We ran HSE06 on tetragonal ordered GaAs₀.₅Sb₀.₅ in P-4m2 (+0.75% (001) biaxial strain) and found that its computed Eg^dir is 0.774 eV. In the lab, unstrained GaAs0.5Sb0.5 (alloy, F-43m) shows a band gap of 0.81 eV.

We ran N12 on tetragonal Al₄Ga₃Ca in P4/mmm and found that its computed band-gap energy is 0.00 eV.

When cubic Co₂LiGe in Fm-3m is calculated with LDA, the mean atomic volume is 10.2 Å³ per atom. Experiment gives it a volume of 11.41 Å³/atom (diffraction).

When orthorhombic Pd₂Ta in Immm (-0.75% (100) biaxial strain) is calculated with r2SCAN+rVV10, the mean atomic volume is 15.3 Å³ per atom. Experimentally, unstrained Pd2Ta (Immm) has a volume of 15.36 Å³/atom (diffraction).

When cubic ordered TaW₀.₅Mo₀.₅ in Fm-3m is calculated with HSE06, the ΔHf is -0.15 eV atom⁻¹.

When GaAlBP3 in P3m1 (at 16 GPa) is calculated with r2SCAN (remark: without LO-TO splitting), the maximum zone-center phonon frequency (no LO-TO splitting) is 780 cm⁻¹.

We ran r2SCAN on monoclinic Sn₃Si₃GeC₃ in Cm and found that its ΔHf is 0.45 eV atom⁻¹.

When cubic NbGaO₄ in F-43m (+1.5% strain along the [110] axis, no transverse cell relaxation) is calculated with r2SCAN, the mean nearest-neighbour (NN) spacing is 1.830 angstrom, the distance from niobium to the closest atom in its first coordination shell is 1.837 angstrom and the d_max from Nb to its first coordination shell is 1.844 angstrom.

When monoclinic NbLaBa₂O₆ in C2/m is calculated with r2SCAN+D3(BJ) (remark: without LO-TO splitting), the maximum zone-center phonon frequency (no LO-TO splitting) is 771 cm⁻¹.

We ran LDA on tetragonal ordered Rb₀.₅Na₀.₅Au₂P in I-4 and found that its ΔHf is -0.21 eV atom⁻¹.

We ran HSE06 on CaY2Ru in P4/mmm and found that its computed band-gap energy is 0.00 eV.

We ran r2SCAN on 3C-SiC in F-43m (+1.5% (111) biaxial strain) and found that its E_strained − E_unstrained is 8.664 meV atom⁻¹ and its ⟨σ∥⟩ (tension positive) is 8.691 GPa.

When tetragonal InCuCd₂S₄ in I-42m is calculated with PBEsol, the elastic stiffness c33 is 87.51 GPa, the elastic stiffness c44 is 31.27 GPa, the Poisson's ratio from the Hill-averaged bulk and shear moduli is 0.356, the polycrystalline longitudinal sound velocity is 4.461 km s⁻¹, the S-wave velocity of the polycrystalline material is 2.108 km s⁻¹ and the Debye temperature derived from elastic moduli is 249.6 K.

We ran r2SCANh on monoclinic Nb₂Ba₂O₇ in C2/m (at a pressure of 4 GPa) and found that its computed band-gap energy is 5.16 eV.

When orthorhombic AgTi in Pmma is calculated with PBEsol, the net spin moment is 0.16 μB/atom.

We ran SevenNet-l3i5 (machine-learned potential) on trigonal Zr₃HfCN₃ in P3m1 and found that its polycrystalline shear modulus in the Voigt-Reuss-Hill approximation is 121.1 GPa, its Young's modulus E in the Hill approximation is 311.9 GPa, its elastic stiffness c11 is 419.9 GPa, its elastic stiffness c12 is 167.1 GPa, its elastic stiffness c13 is 142.3 GPa and its elastic stiffness c33 is 455.7 GPa.

When hexagonal MoVS₂Se₂ in P-6m2 is calculated with rVV10, the mean atomic volume is 19.5 Å³ per atom.

We ran PBEsol on tetragonal ordered NaIn₀.₅Al₀.₅Se₂ in I-4 and found that its εs is 8.6.

We ran PBEsol on orthorhombic SnTaV₂ in Cmcm (-0.75% (001) biaxial strain) (remark: without LO-TO splitting) and found that its maximum zone-center phonon frequency (no LO-TO splitting) is 297 cm⁻¹.

We ran MACE-MPA-0 (machine-learned potential) on MgCu4Sn in F-43m and found that its mean atomic volume is 14.9 Å³ per atom.

When tetragonal AgRh₂Ge in P4/mmm is calculated with PBEsol, the minimum optical phonon frequency ω_min at the Γ point (imaginary modes negative) is 49.22 cm⁻¹.

When Sr3BAsO3 in P63/mmc is calculated with PBEsol, the mean atomic volume is 19.3 Å³ per atom.

We ran HSE06 on tetragonal GeS₂ in I-42d (uniaxial strain ∥ [110]: +1.2%) and found that its mean atomic volume is 24.7 Å³ per atom. Experimentally, unstrained GeS2 (I-42d) has a volume of 22.88 Å³/atom (diffraction).

When tetragonal AlWV in I4mm is calculated with PBEsol, the direction-averaged ρλ is 15.05 10⁻¹⁶ Ω m², the bulk resistivity × MFP, basal plane is 16.85 10⁻¹⁶ Ω m², the ρ × λ parallel to the c axis is 12.41 10⁻¹⁶ Ω m², the Poisson's ratio from the Hill-averaged bulk and shear moduli is 0.288, the polycrystalline longitudinal sound velocity is 5.676 km s⁻¹ and the S-wave velocity of the polycrystalline material is 3.099 km s⁻¹.

We ran r2SCAN on cubic K₂SBr₆ in Fm-3m and found that its computed Eg^dir is 1.872 eV.

When Sc2GeMoO8 in I-4 is calculated with HSE03+SOC, the computed Eg^dir is 3.760 eV.

We ran LDA on Zn₂SiO₄-III in Pnma ([001], [010] shear strain component = +4.5%) and found that its computed Eg^dir is 2.664 eV. Measurements on unstrained Zn2SiO4 (willemite, R-3) find a band gap of 5.4 eV.

When monoclinic PbCaSr₂S₄ in P2/m is calculated with mBEEF, the computed Eg^dir is 3.105 eV.

We ran r2SCAN on orthorhombic GaSc₂N₃ in Immm (-1.2% (001) biaxial strain) and found that its computed Eg^dir is 1.965 eV.

We ran rVV10 on rhombohedral VS₂ in R-3m (at the lattice parameters of NbS₂) (remark: without LO-TO splitting) and found that its maximum zone-center phonon frequency (no LO-TO splitting) is 329 cm⁻¹. As measured, unstrained VS2 (P-3m1) has a highest zone-centre phonon of 390 cm⁻¹ (powder, 5 K, far-infrared absorption in a CsI pellet).

When tetragonal InFrO₂ in I-42d (uniaxial strain ∥ [100]: +1%) is calculated with r2SCAN, the minimum optical phonon frequency ω_min at the Γ point (imaginary modes negative) is 57.76 cm⁻¹, the average high-frequency dielectric constant is 3.730 and the isotropically averaged refractive index n(λ → ∞) is 1.931.

When monoclinic ordered Cs₀.₂₅Na₀.₂₅K₀.₅I in P2/m is calculated with HISS, the bulk modulus B is 12 GPa.